Computed values

Cd5SeTe4 [I-4] by HSE06@PBE → computed min. direct gap 1.380 eV; vs experiment: Cd5SeTe4 (alloy, F-43m): band gap 1.43 eV (photoluminescence)
GeO8Si3 [C2/m] by PBEsol → computed min. direct gap 3.706 eV
GeO8SiZn4 [I-4] by HSE06@PBE → computed min. direct gap 4.350 eV
GeHfO8Ti2 [Pmm2] by r2SCANh → computed min. direct gap 3.690 eV
N2OSiZr [Cc] by PBEsol → computed min. direct gap 3.270 eV
Bi5SbSeTe8, isolated sheet by PBE0@PBE → computed min. direct gap 2.089 eV
Sb2SeTe2, isolated sheet, in-plane strain: +3%, biaxial by PBE → computed min. direct gap 0.888 eV
Zr3SiO8 [Immm], on the lattice of Sn3SiO8 by HSE06@PBE → computed min. direct gap 4.527 eV
F5IPb3 [Cmc21] by SCAN → computed min. direct gap 3.903 eV
corundum (aluminium oxide) by HSE06 → computed min. direct gap 7.684 eV; vs experiment: band gap 9.0 eV (sapphire, 300 K)
anatase-type ZrO2 [I41/amd] by LDA → computed min. direct gap 4.083 eV; vs experiment: ZrO2 (monoclinic, P21/c): smallest direct gap 5.3 eV (electron energy loss spectroscopy)
HfO6Sn2Zr [R3m] by PBE0 → computed min. direct gap 4.376 eV
GaIn3O6 [R3], +3% (0001) biaxial strain by PBE → computed min. direct gap 0.964 eV
cubic CaTiO3 [Pm-3m] by GW (G0W0@PBE) → computed min. direct gap 3.887 eV; vs experiment: CaTiO3 (orthorhombic perovskite, Pnma): smallest direct gap 3.5 eV (Gamma-Gamma, approximate)
MgO2Sn [P4mm], lattice parameters set to CdSnO2 values by vdW-DF2 → computed min. direct gap 2.142 eV
MoS8W3 [R3m], -1.5% (0001) biaxial strain by HSE06 → computed min. direct gap 2.079 eV; vs experiment: Mo0.25W0.75S2 (alloy, P63/mmc): optical gap 1.9 eV (1 layer, reflectance contrast at room temperature)